Simulation summary

Crystal; Method; Density of electronic states g(E) within roughly 0.2 eV on either side of the Fermi level [states/eV per atom]; ⟨vF⟩ [10⁵ m/s]; Spin polarization ratio near the Fermi energy [%]; Largest local magnetic moment (spin contribution) [μ_B]; experiment
half-Heusler MnPtSb; r2SCAN; 0.306; 8.083; 41.53; 4.132; ordered moment 4.02 μB (for Mn, XMCD sum rules)